LaPdTl (P-62m): calculated and measured properties

Volume: calculated: r2SCAN 24.62 Å³/atom | expt.: 24.02 Å³/atom (diffraction)